| compound | space group | system | functional | remark | result | measured |
|---|---|---|---|---|---|---|
| Sc<sub>2</sub>Os<sub>3</sub>Al | P6<sub>3</sub>/mmc | - | DFT (r2SCAN) | - | ω<sub>log</sub> (r2SCAN) 10.6 meV; intrinsic London penetration depth calculated with r²SCAN 80 nm; clean-limit coherence length (r2SCAN) 25 nm; Fermi-surface variation of the superconducting energy gap Δ calculated with r2SCAN 50 %; λ⟨ω²⟩ (r2SCAN) 183 meV² | - |
| Mg<sub>11</sub>NiO<sub>12</sub> | P4/mmm | temperature: 300, grain: 20, mass of: Ni, mass: 24.3 | Boltzmann equation in r²SCAN+U, with Ni's mass set to 24.3 | without scattering by spins | orientation-averaged phonon thermal conductivity at room temperature from the Boltzmann transport equation using r²SCAN+U and a modified mass for one element 46.33 W/m-K; lattice thermal conductivity along the most conductive direction at room temperature from the Boltzmann transport equation (r2SCAN+U, atomic mass of one element changed) 48.61 W/m-K; smallest principal value of the lattice thermal conductivity tensor at room temperature from the Boltzmann transport equation with r²SCAN+U and a modified mass for one element 45.19 W/m-K; ratio of highest to lowest directional lattice thermal conductivity at room temperature from the Boltzmann transport equation with r2SCAN+U and a modified atomic mass for one element 1.08; isotopically pure κ<sub>lat</sub> at room temperature (orientational average, phonon BTE, r²SCAN+U, mass substitution on one element) 51.27 W/m-K; r²SCAN+U phonon BTE thermal conductivity in the a direction at room temperature with a modified mass for one atomic species 45.19 W/m-K | - |
| Ba<sub>3</sub>CaMg<sub>5</sub>Bi<sub>6</sub> | P31m | - | r²SCANh | - | volume 35.3 A^3/atom | - |
| (111) antifluorite diiridium phosphide surface | - | - | DFT (r2SCAN) | - | vacuum work function 5.00 eV | - |
| K<sub>6</sub>LiCoTa<sub>4</sub>O<sub>12</sub>F<sub>6</sub> | P-3m1 | - | r²SCAN+rVV10 | - | volumetric mass density 5.89 g/cm^3; energy above the convex hull of competing phases 31 meV atom⁻¹; cohesive energy E<sub>c</sub> 5.76 eV per atom | - |
| TlRh<sub>5</sub>S<sub>8</sub> | C2/m | temperature: 600, bands: hse06, doping: 19 | r²SCAN's bands fitted to HSE06's (with spin-orbit coupling) | - | band gap (+) or band overlap (−) of the band structure used, in HSE06 with SOC 1.11 eV | - |
| GeO (germanium monoxide) | R3 | - | DFT (r2SCAN) | - | total magnetic moment per atom 0.00 μ_B/atom | - |
| Mg<sub>7</sub>SiN<sub>6</sub> | Ibam | - | DFT (r2SCAN) | - | maximum directional lattice thermal conductivity at room temperature from the Boltzmann transport equation with r2SCAN 8.91 W/m-K | - |
| Ga<sub>3</sub>Mo<sub>4</sub>Se<sub>10</sub>S | P321 | - | r²SCAN+rVV10 | - | total magnetic moment per atom 0.00 μ_B/atom | - |
| Ba13La2Ti16O48 | R3m | - | r²SCAN, for one domain at 0 K | - | absolute c-axis piezoelectric strain coefficient d<sub>33</sub> 16.8 pC/N | - |
| mitrofanovite Pt3Te4 | R-3m | - | r²SCAN+rVV10 | - | volume 23.7 A^3/atom | volume = 23.21 Å³/atom (diffraction) |
| (100) BiScO<sub>4</sub> surface | P2/c | - | DFT (r2SCAN) | - | surface formation energy 1.08 J/m2 | - |
| ZnInOF<sub>3</sub> | Amm2 | - | hybrid DFT (HSE06) | - | calculated min. direct gap 4.07 eV | - |
| In<sub>2</sub>Se<sub>3</sub> (indium(III) selenide) | C2 | - | hybrid DFT (HSE06) | - | calculated E<sub>g</sub> 1.28 eV | In2Se3 (phase not stated): band gap = 1.3 eV |
| Zn<sub>2</sub>SiO<sub>4</sub> (zinc silicate) | Pmn2<sub>1</sub> | - | r²SCAN, of the electrons alone, at long wavelengths | - | double refraction 0.014; real part of the refractive index 1.727 | Zn2SiO4 (rhombohedral, R-3): size of the birefringence = 0.02; Zn2SiO4 (willemite): refractive index = 1.691 (natural mineral) |
| SiBAs | Imm2 | - | DFT (r2SCAN) | - | G 103 GPa; elastic modulus 240 GPa | - |
| SrSi(BO<sub>3</sub>)<sub>2</sub> | R-3 | - | hybrid DFT (HSE06) | - | calculated min. direct gap 7.70 eV | - |
| Mo<sub>4</sub>Ge<sub>3</sub>Si | R3 | - | phonons alone in r²SCAN, at 300 K | - | electron λ<sub>mfp</sub> (300 K, r2SCAN) 1.5 nm | - |
| CaTe<sub>2</sub> | Pa-3 | - | hybrid DFT (HSE06) | - | calculated min. direct gap 2.67 eV; volumetric mass density 4.51 g/cm^3; energy above the convex hull of competing phases 56 meV atom⁻¹ | - |
| BiZnAlSe<sub>4</sub> | P4/nnc | - | r²SCAN+rVV10 | - | volumetric mass density 5.99 g/cm^3; energy above the convex hull of competing phases 118 meV atom⁻¹; cohesive energy E<sub>c</sub> 3.33 eV per atom | - |
| YAlF6 | R-3 | - | DD-r²SCANH with spin-orbit coupling | - | calculated E<sub>g</sub> 13.90 eV | - |
| Sr<sub>2</sub>Hf<sub>7</sub>O<sub>16</sub> | R-3 | - | DFT (r2SCAN) | - | heat of formation -3.74 eV per atom | - |
| YMg<sub>5</sub>Al<sub>9</sub>C<sub>10</sub> | Cm | - | r²SCANh | - | calculated min. direct gap 1.82 eV; calculated fundamental gap including spin–orbit effects 1.81 eV; volumetric mass density 3.21 g/cm^3; energy above the convex hull of competing phases 44 meV atom⁻¹ | - |
| (010) ZrAu<sub>3</sub> surface | Pmmn | - | r²SCAN+rVV10 | - | surface formation energy 1.68 J/m2 | - |